With GGA-PBEsol, we obtain for Ca2FeAgO6 (R-3) a formation energy from the elements of -1.6 eV/atom.
Calculations on YZrTaO6 (P42nm) with ωB97X yield a calculated minimum direct band gap of 10.30 eV.
Calculations on InPO4 (F-43m, #216) with SevenNet-0 (machine-learned potential) yield a V/N of 23 Å³/atom. Measurements on InPO4 (Cmcm) find a volume of 11.75 Å³/atom (diffraction).
With HSE12, we obtain for Mg2SiO4 (Cmc21, #36) ((001) biaxial strain, ε_∥ = +2.4%, ε_⊥ = 0) a calculated bandgap energy of 6.7 eV. Experiment gives unstrained Mg2SiO4 (forsterite, Pnma) a band gap of 8.4 eV (single crystal).
With r²SCAN, we obtain for MoGeO2 (R-3m) (-3% uniaxial strain along [11-20], other dimensions held) an average nearest-neighbor distance of 2.097 Å, a shortest O–X distance (X in the first shell) of 2.096 Å and a longest O–neighbour distance in the first coordination sphere of 2.099 Å.
Calculations on GaKSe2 (I-42d, #122) with GGA-PBEsol yield a direction-averaged hole mass m_h (harmonic mean) of 0.528 m_0, a c11 of 63.36 GPa, a c12 of 23.23 GPa, a c13 of 18.66 GPa and a c33 of 22.27 GPa.
Calculations on CoGa (P213) with r²SCAN yield a wavenumber of the lowest-lying optical phonon at the Brillouin zone centre (negative if imaginary) of -333.0 cm⁻¹.
With r2SCANh, we obtain for RuNbP (F-43m, #216) a calculated minimum direct band gap of 2.469 eV.
Calculations on hexagonal Y2O3 (P-3m1, #164) (ε_biax = +2.4% in the (0001) plane) with DD-r2SCANH yield a calculated minimum direct band gap of 7.074 eV. Experiment gives unstrained Y2O3 (cubic, Ia-3) a band gap of 5.6 eV.
With r²SCAN, we obtain for Hf2N (R-3m) a formation energy from the elements of -1.3 eV/atom.
With r2SCAN+D3(BJ), we obtain for Ga2In5Sb3As4 (R3m, #160) (-2.4% strain applied along the [0001] axis) a strain energy E_s of 4.992 meV atom⁻¹ and a stress along the uniaxial loading direction (positive for tension) of -2.265 GPa.
With HSE, we obtain for Mo2CSi (Pmn21, #31) a V/N of 13 Å³/atom.
Calculations on IrNaAgKH6 (F-43m, #216) with DFT-LDA yield a direction-averaged hole mass m_h (harmonic mean) of 1.323 m_0 and a max. Γ phonon freq. (computed cell) of 2225 cm⁻¹.
With MS1, we obtain for TiMoSi4C6 (Pmm2) a DOS within ~0.4 eV of E_F of 0.223 states/eV per atom.
Calculations on 3R-AlCuO2 with GGA-PBEsol (remark: doubtful: it relaxed to a cell whose proportions differ from the given one's by over 8%) yield a V/N of 10 Å³/atom. In experiments on it, the volume is 10.04 Å³/atom (diffraction).
With WC, we obtain for SnNi4Ag (F-43m, #216) a V/N of 13 Å³/atom.
With GGA-PBEsol, we obtain for Li4Cs2PSb (Pmm2, #25) (remark: without LO-TO splitting) a highest Γ-point phonon frequency of 451 cm⁻¹.
Calculations on Ag8Ca3Sr (Cm, #8) with r²SCAN yield a formation energy from the elements of -0.3 eV/atom.
Calculations on Ga2BP3 (Cmc21, #36) (-1.5% strain applied along the [010] axis) with MS0 yield a strain energy E_s of 2.358 meV atom⁻¹ and a stress along the uniaxial loading direction (positive for tension) of -3.130 GPa.
With HSE, we obtain for MnCr2Ta (F-43m, #216) (ε_biax = -1.2% in the (111) plane) a DOS within ~0.2 eV of E_F of 0.297 states/eV per atom, a mean Fermi speed of 3.073 10⁵ m/s, a strain energy E_s of 3.474 meV atom⁻¹ and an avg. in-plane stress (+ = tension) of -3.956 GPa.
Calculations on Sr4TeSe3 (Pmmm) with GGA-PBEsol yield an ε(0) of 12.
Calculations on AlGa2NAs2 (Cm, #8) with GGA-PBEsol yield a V/N of 18 Å³/atom.
Calculations on MgCaSe2 (R-3m, #166) with EV93 yield an average electron effective mass of 0.46 m_0.
With PET-OMAD-S (machine-learned potential), we obtain for Ga5PAsSb3 (Imm2, #44) a V/N of 25 Å³/atom.
Calculations on Ga2Rb2SeTe3 (C2, #5) with r2SCAN+D3(BJ)+SOC yield a formation energy from the elements of -0.9 eV/atom.
With BEEF-vdW, we obtain for VPt5 (Cmmm) a magnetic moment of 0.1 μ_B/atom.
With r²SCAN, we obtain for NbV2S3 (R32) a V/N of 14 Å³/atom.
With MACE-MPA-0 (machine-learned potential), we obtain for Sc3In3AlN7 (R3m) a wavenumber of the lowest-lying optical phonon at the Brillouin zone centre (negative if imaginary) of 64.64 cm⁻¹.
Calculations on Al2Cu3Mo (P4/mmm, #123) with BEEF-vdW yield a wavenumber of the lowest-lying optical phonon at the Brillouin zone centre (negative if imaginary) of 108.2 cm⁻¹.
Calculations on SnSi6C (Pm) (-0.75% biaxial strain in the (100) plane) with PET-OMat-S (machine-learned potential) yield a wavenumber of the lowest-lying optical phonon at the Brillouin zone centre (negative if imaginary) of 61.92 cm⁻¹.
Calculations on CaF2 (Fm-3m, #225) (-0.75% strain applied along the [111] axis) with PET-OMAD-S (machine-learned potential) yield an isotropic average of the lattice thermal conductivity tensor at room temperature of 9.369 W m⁻¹ K⁻¹, an in-plane (⊥ c) lattice thermal conductivity at room temperature of 8.865 W m⁻¹ K⁻¹, a phonon thermal conductivity along the c-axis at room temperature of 10.38 W m⁻¹ K⁻¹ and an isotopically pure lattice thermal conductivity κ_pure at room temperature, averaged over x, y and z of 9.415 W m⁻¹ K⁻¹. In experiments on unstrained CaF2 (Fm-3m), the thermal conductivity is 10 W/(m K) (295 K) and the thermal conductivity is 9.7 W/(m K) (295 K, two-strip method). In experiments on unstrained CaF2 (cubic, Fm-3m), the thermal conductivity is 10 W/(m K).
Calculations on Ga5InAs3Sb3 (P3m1, #156) (ε_biax = +1.6% in the (0001) plane) with r²SCAN yield a unit-cell parameter a of 4.300 Å, a c-axis length of 20.55 Å, a crystallographic density D_x of 5.318 g cm⁻³, an average nearest-neighbor distance of 2.569 Å, a shortest In–X distance (X in the first shell) of 2.642 Å and a longest In–neighbour distance in the first coordination sphere of 2.648 Å.